Formula; Space group; System; observed; Method; Remark; Result
Ba2IrO6Sr; Fm-3m; -; Ba2IrO6Sr (R-3m): volume 15.63 Å³/atom (298 K, diffraction); MACE-MPA-0 (machine-learned potential); -; volume 16 Å³/atom
Pt2Ni2SiGe3; Pm; -; -; revTPSS; -; energy of formation -0.5 eV/atom
HgSe2Zn; P3m1; -; -; PBEsol; -; energy of formation -0.4 eV/atom
MnP-type FeP; Pnma; -; -; LDA; doubtful; density of states within about 0.2 eV of the Fermi level 0.273 states/eV per atom
ScSbSeTe2; R3m; -; -; PBE+D3(BJ); -; lowest optical phonon at the zone centre (negative if imaginary) 46.20 cm⁻¹
CN2Ti3; P2_1/m; (001)-plane biaxial strain: -2%; -; PBE; -; "lattice constant a 5.137 Å; lattice constant b 2.961 Å; lattice constant c 7.490 Å; density 5.354 g/cm³; mean distance to the nearest neighbour 2.105 Å; shortest distance from Ti to its first shell of neighbours 2.098 Å"
GeS; P63/mmc; -; -; WC; -; density of states within about 0.2 eV of the Fermi level 0.143 states/eV per atom
GeSn2C2; Imm2; at 0.5 GPa; -; r2SCAN+rVV10; doubtful: the average over energy may be far from the value at the Fermi level itself, and can even change the other way; density of states within about 0.2 eV of the Fermi level 0.288 states/eV per atom
CdHfO3; R3c; -; -; SevenNet-0+D3(BJ) (machine-learned potential); -; bulk modulus 170 GPa
FTi; P4_2/mmc; pressurized to 10 GPa; -; PBEsol; -; "density of states within about 0.2 eV of the Fermi level 1.010 states/eV per atom; mean Fermi velocity 2.680 10⁵ m/s"
PdTe2; -; two-dimensional structure; -; WC; doubtful; mean electron mass 1.29 m_e
magnetite (Fe3O4); Fd-3m; at 4 GPa; Fe3O4 (Fd-3m) at ambient pressure: ordered moment 3.82 μB (single crystal, for Fe, 298 K, A (tetrahedral) site, 1.2% Ti, room temperature uncertain); PBE; -; "density of states within about 0.4 eV of the Fermi level 0.442 states/eV per atom; spin polarisation near the Fermi level -74.29 %; largest spin moment on one atom 3.341 μB"
Nb6W; Fmmm; -; -; PET-OMat-S (machine-learned potential); -; volume 18 Å³/atom
hexagonal Pd2Si; -; -; volume 13.94 Å³/atom (diffraction); PET-OMat-S (machine-learned potential); -; volume 14 Å³/atom
Ga2GeO7Si; Cm; fixed In2GeSiO7 cell; -; PBEsol0; -; calculated band gap 3.6 eV
SSeW; P3m1; (0001)-plane biaxial strain: +2.4%; SSeW (alloy, P63/mmc): optical gap 1.77 eV (1 layer, micro-photoluminescence peak); PBE+D3(BJ); -; calculated smallest direct gap 0.975 eV